{"formula": "monoclinic BiGaS3", "sg": "P21/m, #11", "xc": "DFT-HSE06", "calculated band-gap energy [eV]": 1.8}
{"formula": "TiAuIn", "sg": "F-43m", "xc": "MS0", "E_form [eV/atom]": -0.5}
{"formula": "Y4MoAl3", "sg": "I4/mmm", "xc": "PET-OMat-S (machine-learned potential)", "bulk modulus B [GPa]": 67}
{"formula": "Ta2WMo3", "sg": "P4/mmm", "xc": "DFT-PBEsol", "ρ(300 K) [μΩ·cm]": 4}
{"formula": "monoclinic Au5Ge", "sg": "C2/m, #12", "xc": "DFT-r2SCAN", "remark": "without LO-TO splitting", "top zone-centre optical mode [cm⁻¹]": 126}
{"formula": "Ta4W2Ti3", "sg": "P-3m1", "case": "on the lattice of Ta4W2Mo3", "xc": "DFT-PBEsol", "ρ(300 K) [μΩ·cm]": 39}
{"formula": "trigonal GaSbNP", "sg": "P3m1, #156", "case": "in the GaAlNP lattice", "xc": "DFT-PBEsol", "lowest ω_opt(Γ) (< 0 if imaginary) [cm⁻¹]": -26.47}
{"formula": "rhombohedral Al5AsSb4", "sg": "R3m, #160", "case": "-2.4% equibiaxial strain in (0001)", "xc": "HSE03", "calculated band-gap energy [eV]": 1.0}
{"formula": "monoclinic SnSr2S3", "sg": "C2/c, #15", "xc": "DFT-r2SCAN", "average ε∞": 6.191, "static refractive index n(0) averaged over directions": 2.488}
{"formula": "cubic GaInKNaF6", "sg": "F-43m, #216", "case": "[001]–[110] shear strain: +4.5%", "xc": "r2SCAN+D3(BJ)-ATM", "strain energy [meV per atom]": 1.348, "shearing stress [GPa]": 0.712}
{"formula": "rhombohedral lanthanum ferrite", "case": "-3% axial strain in the [0001] direction", "xc": "PET-OMat-S (machine-learned potential)", "average volume per atom [A^3/atom]": 12, "measured": "unstrained LaFeO3 (Pnma): volume 12.11 Å³/atom (diffraction)"}
{"formula": "tetragonal Co2Cu2Ti", "sg": "I4/mmm, #139", "xc": "r2SCAN+rVV10", "average volume per atom [A^3/atom]": 12}